Simulation summary

Crystal	Space group	Case	Theory	Volume [Å³/atom]	lab value
TlAuS	Imma	-	r2SCAN+rVV10	27.6	-
rhombohedral La₃SrRb₃Se₇	R3m, rhombohedral	-	r2SCAN+rVV10	33.4	-
tetragonal BeP₂O₄F₄	I4̄2d, tetragonal	-	r2SCAN+rVV10	25.1	-
CsVCl2F	Cmcm	-	r2SCAN+rVV10	24.6	-
trigonal In₂RuSc₃	P3̄m1, trigonal	no spin	r2SCAN	20.0	-
tetragonal NiK₂I₂Br₂	I4/mmm, tetragonal	-	r2SCAN+rVV10	32.0	-
tetragonal TlAl₂O₆As	I4̄, tetragonal	-	r2SCAN+rVV10	16.7	-
monoclinic thorium titanate (ThTi₂O₆)	C2/c, monoclinic	-	r2SCAN	12.2	volume 12.07 Å³/atom (diffraction)